Calculated properties

hybrid DFT (HSE06) gives a neutral vacant Se site (VSe) (6-fold site) in ZnCaBaSe3 [Cmcm] (supercell of 36 atoms) a computed widest gap near the Fermi level of 2.318 eV and a computed gap between filled and empty levels of 2.318 eV. hybrid DFT (HSE06) predicts that Sb on the Ni site (SbNi) in wolframite-type MoNiO4 (substitution level 1/4) (remark: doubtful) has a computed widest gap near the Fermi level of 1.359 eV, a computed gap between filled and empty levels of 0.169 eV, a net spin moment of the cell of 5 μB and a largest spin moment on one atom of 1.702 μB. In the lab, undoped MoNiO4 (P2/c) shows a band gap of 1.7 eV (polycrystal, 295 K, optical reflectance edge). DFT (PBEsol) predicts that a neutral C vacancy in Li2CO3 [P63/mcm] (36-atom cell) has a computed widest gap near the Fermi level of 2.920 eV and a computed gap between filled and empty levels of 2.920 eV. Measurements on undoped Li2CO3 (C2/c) find an optical gap of 7.5 eV (roughly, between 7.1 and 7.6 eV by the onset's assumed shape, at 295 K, by reflection electron energy loss spectroscopy). revPBE0 predicts that N on the As site (NAs) (next to 4 Ga) in Ga3In2As2Sb3 [Cm] (substitution level 1/6) (remark: doubtful) has a computed widest gap near the Fermi level of 0.267 eV and a computed gap between filled and empty levels of 0.267 eV. hybrid DFT (HSE06) predicts that a neutral vacant N site (VN) (site 8 of 8) in InSc6YN8 [R3m] (supercell of 48 atoms) has a computed widest gap near the Fermi level of 0.475 eV and a computed gap between filled and empty levels of 0.000 eV. hybrid DFT (HSE06) predicts that Fe on the Pt site (FePt) in a sheet of PtS2 (25% Fe substitution) (remark: doubtful: the cells may be in different spin or electronic states, so their differences needn't come from the stated change) has a computed widest gap near the Fermi level of 0.295 eV and a computed gap between filled and empty levels of 0.000 eV. hybrid DFT (HSE06) gives Au on the P site (AuP) in wurtzite-derived Mg2PN3 (substitution level 1/6) a computed widest gap near the Fermi level of 2.743 eV, a computed gap between filled and empty levels of 1.084 eV, a net spin moment of the cell of 2 μB and a largest spin moment on one atom of 0.455 μB. Experimentally, undoped Mg2PN3 (Cmc21) has a band gap of 5.0 eV (powder, diffuse reflectance). DFT (LDA) predicts that a neutral vacant Al site (VAl) in AlLiSe2 [I-42d] (supercell of 32 atoms) has a computed widest gap near the Fermi level of 1.347 eV and a computed gap between filled and empty levels of 0.071 eV. In the lab, undoped AlLiSe2 (Pna21) shows a band gap of 3.6 eV (powder, optical band gap).